Calculated properties

## cesium silver bismuth sulfide (CsAg₂BiS₃) [No. 14]
r2SCAN+rVV10 results
rigidity modulus: 10 GPa
Young's modulus of elasticity: 27 GPa

## KFeTi3O8 [Cm]
r2SCAN+U results
density: 3.98 g/cm^3
energy above the lowest-energy combination of other phases: 22 meV per atom

## CO2 [R-3c]
r2SCAN+rVV10 results
ΔH_f: -1.37 eV/atom

## Ag₂(NO₃)Br [No. 62]
DFT-HSE06 results
calculated VBM–CBM gap: 3.12 eV

## potassium magnesium fluoride (K₄MgF₆) [No. 167]
r2SCAN+rVV10 results
ΔH_f: -3.24 eV/atom

## dysprosium platinum germanide (Dy₂Pt₉Ge₃) [No. 15]
DFT-r2SCAN results
remark: 4f moments left out
net magnetization: 0.00 Bohr magnetons per atom

## scheelite-type potassium tetraoxotechnetate(VII), (114) surface plane
DFT-r2SCAN results
surface formation energy: 0.23 J m⁻²

## Ba3(AsO4)2 [R-3m]
DFT-HSE06 results
calculated VBM–CBM gap: 6.27 eV

## Ti2Al [I4/mcm], (101) surface
DFT-r2SCAN results
workfunction: 3.96 eV

## calcium tin oxide (Ca₉Sn₃O₂) [No. 164]
r2SCAN+rVV10 results
net magnetization: 0.00 Bohr magnetons per atom

## Na12Co4NbO4(CO3)4(PO4)3 [P1]
r2SCAN+U, from the elastic constants results
polycrystalline longitudinal sound velocity: 5.51 km/s
polycrystalline transverse sound velocity: 2.67 km/s
elastic Debye temperature: 387 K

## iron germanide (Fe₇Ge₃) [No. 12]
r2SCAN+rVV10 results
rigidity modulus: 56 GPa
Young's modulus of elasticity: 149 GPa

## In₈Ir(PF₆)₇F₆ [No. 1], ISPIN = 1
DFT-r2SCAN results
volume: 15.5 Å^3/atom

## Mg₇Hg₈SnSi₁₆As₃₂ [No. 82]
HSEsol results
calculated VBM–CBM gap: 0.09 eV

## cerium iridium silicide (CeIrSi) [No. 198]
DFT-r2SCAN results
volume: 21.3 Å^3/atom
observed: volume = 20.75 Å³/atom (diffraction)

## Nb-Be compound Nb₂Be₁₇ [No. 166], (101̄1) surface plane, slab: large
RPBE results
E_ads(S) from RPBE: -2.57 eV

## Sb₂TeS₂ [No. 160]
r2SCAN+rVV10 results
ΔH_f: -0.21 eV/atom

## BaGe7N10 [Pc]
DFT-r2SCAN results
volume: 13.9 Å^3/atom

## Mg₇CdAl₈O₈N₈ [No. 1]
DFT-HSE06 results
calculated VBM–CBM gap: 3.85 eV

## CsOsO₃N (cesium nitridotrioxoosmate(VIII)) [No. 62]
DFT-HSE06 results
calculated minimum direct band gap: 4.40 eV

## niobium sulfide (Nb₂S₃) [No. 11], (101̄) surface plane, slab: large
RPBE results
E_ads(O) from RPBE: 0.21 eV
DFT-RPBE OH adsorption energy: 0.05 eV
RPBE adsorption energy of O relative to that of OH: 0.16 eV

## Rb₂LiPO₄ [No. 36]
r2SCAN+rVV10 results
volume: 15.2 Å^3/atom
observed: volume = 15.45 Å³/atom (296 K, diffraction)

## Sr3IrZn3 [C2/m]
DFT-r2SCAN results
volume: 27.0 Å^3/atom

## thallium arsenide (TlAs) [No. 186]
DFT-HSE06 results
calculated VBM–CBM gap: 0.00 eV

## Zr(HPO3)2 [P-3m1]
DFT-HSE06 results
calculated minimum direct band gap: 6.07 eV

## zinc nickel tantalum nitride (Zn₈NiTa₁₅N₃₂) [No. 5]
r2SCANh results
density: 9.47 g/cm^3
energy above the lowest-energy combination of other phases: 93 meV per atom

## YSi2 [Cmcm], (001) surface
DFT-r2SCAN results
workfunction: 3.13 eV
observed: YSi2 (phase not stated): work function = 3.48 eV (thermionic emission)

## monoclinic indium orthotantalate(001) surface
band alignment in G0W0 (on r2SCAN's bands) results
E_vac − E_VBM at the G0W0 level: 8.68 eV
EA (G0W0): 2.92 eV

## ZrMoN [P4/nmm], (001) surface
DFT-r2SCAN results
r2SCAN energy change on adsorption of NH₃ without dissociation: -0.74 eV

## hafnium beryllium tin arsenide (HfBe₈Sn₇As₁₆) [No. 82], (112) surface plane
DFT-r2SCAN results
surface formation energy: 0.92 J m⁻²

## LiZn2AlSe4 [I-42m]
DFT-r2SCAN results
ΔH_f: -1.05 eV/atom

## scandium gallium nitride (Sc₃GaN) [No. 221], point defect Cᵢ
DFT-r2SCAN results
interstitial carbon binding energy: -0.54 eV
relaxation volume Ω_rel of an interstitial carbon atom: 5.9 Å^3
change in total magnetization of the cell upon insertion of one C atom: 0.00 μ_B